MoPt₂Ag (No. 123) by DFT-HSE06 -> theoretical band-gap energy 0.00 eV
CdHgBe₂Te₄ (No. 156) by evGW0@PBEsol -> theoretical band-gap energy 1.33 eV
TiNiSi4 (P4/mmm), +0.8% biaxial strain in the (100) plane by DFT-PBEsol -> theoretical band-gap energy 0.00 eV
zinc-blende BP (F-43m) by DFT-HSE06 -> theoretical band-gap energy 1.95 eV; vs experiment: band gap 2.0 eV (300 K)
zinc-blende MgSe (No. 216) by GW (G0W0@HSE06) -> theoretical band-gap energy 4.64 eV; vs experiment: band gap 4.05 eV (zinc blende, 300 K)
Mg₆CdZnSe₈ (No. 123), fixed Mg₆CdZnS₈ cell by DFT-HSE06 -> theoretical band-gap energy 0.39 eV
Mg5TeSe4 (Immm) by DFT-r2SCAN -> theoretical band-gap energy 1.52 eV
CsTaN2 (Fd-3m), on the lattice of CsVN2 by N12-SX -> theoretical band-gap energy 4.06 eV
Cs₂Au₂Se₃S (No. 38) by DFT-HSE06 -> theoretical band-gap energy 1.82 eV
In₃Al₃As₃N₂Sb (No. 8) by DFT-PBEsol -> theoretical band-gap energy 0.00 eV
TiZrB₄ (No. 191) by DFT-r2SCAN -> theoretical band-gap energy 0.00 eV
Au₂AsPO₈ (No. 5), ε = +3.6% along [010], all other strain components zero by DFT-HSE06 -> theoretical band-gap energy 3.52 eV
CsKBrI (R3m) by DD-r2SCANH -> theoretical band-gap energy 6.55 eV
CaPb₂Te₃ (No. 71) by evGW@r2SCAN -> theoretical band-gap energy 1.57 eV
rock-salt GaTe (Fm-3m), +4.5% shear strain between [001] and [110] by DFT-PBEsol -> theoretical band-gap energy 0.00 eV; vs experiment: unstrained GaTe (C2/m): band gap 1.66 eV (298 K)
SnO (No. 198) by SCAN0 -> theoretical band-gap energy 3.83 eV; vs experiment: SnO (P4/nmm): band gap 0.7 eV
MgHgS₂ (No. 115), at 4 GPa by DFT (LDA) -> theoretical band-gap energy 1.25 eV
NbIrCo₂ (No. 123), +0.8% (110) biaxial strain by DFT-r2SCAN -> theoretical band-gap energy 0.00 eV
Si3GeSn2 (I-4m2), +3% biaxial strain in the (001) plane, other dimensions held by TASK -> theoretical band-gap energy 0.58 eV
LaYS₃ (No. 63) by BLYP -> theoretical band-gap energy 1.02 eV; vs experiment: LaYS3 (P21/m): band gap 2.0 eV (at an unstated temperature)
Ga₃AlPAs₃ (No. 25), -1.5% (001) biaxial strain by DFT-HSE06 -> theoretical band-gap energy 1.83 eV
Hf2SnVO8 (Cmm2) by DFT-HSE06 -> theoretical band-gap energy 2.84 eV
HfZrCoNi (No. 38), ε_biax = +2% in the (001) plane, all other strains zero by SCAN+rVV10 -> theoretical band-gap energy 0.00 eV
Na₂CaPbCl₆ (No. 146) by DFT-PBEsol -> theoretical band-gap energy 4.31 eV
TiMo3S2Se6 (P3m1) by DFT (LDA) -> theoretical band-gap energy 0.00 eV
K₂PdSe₂ (No. 71) by GW (G0W0@PBE) -> theoretical band-gap energy 2.02 eV
RbPtO6I (P312), -0.8% biaxial strain in the (11-20) plane by MGGAC -> theoretical band-gap energy 3.03 eV
AlBN2 (Pmn21) by M06-2X -> theoretical band-gap energy 8.53 eV
SrPtSn2Si (I4mm), on the lattice of BaPtSn2Si by DFT-HSE06 -> theoretical band-gap energy 0.00 eV
Pb₃Cd₂SeTe₄ (No. 166) by GW (G0W0@r2SCAN) -> theoretical band-gap energy 0.51 eV
A15 Mo3Sn (Pm-3n), -3% biaxial strain in the (001) plane, other dimensions held by DFT-HSE06 -> theoretical band-gap energy 0.00 eV
SnSi₅ (No. 119) by QSGW -> theoretical band-gap energy 0.91 eV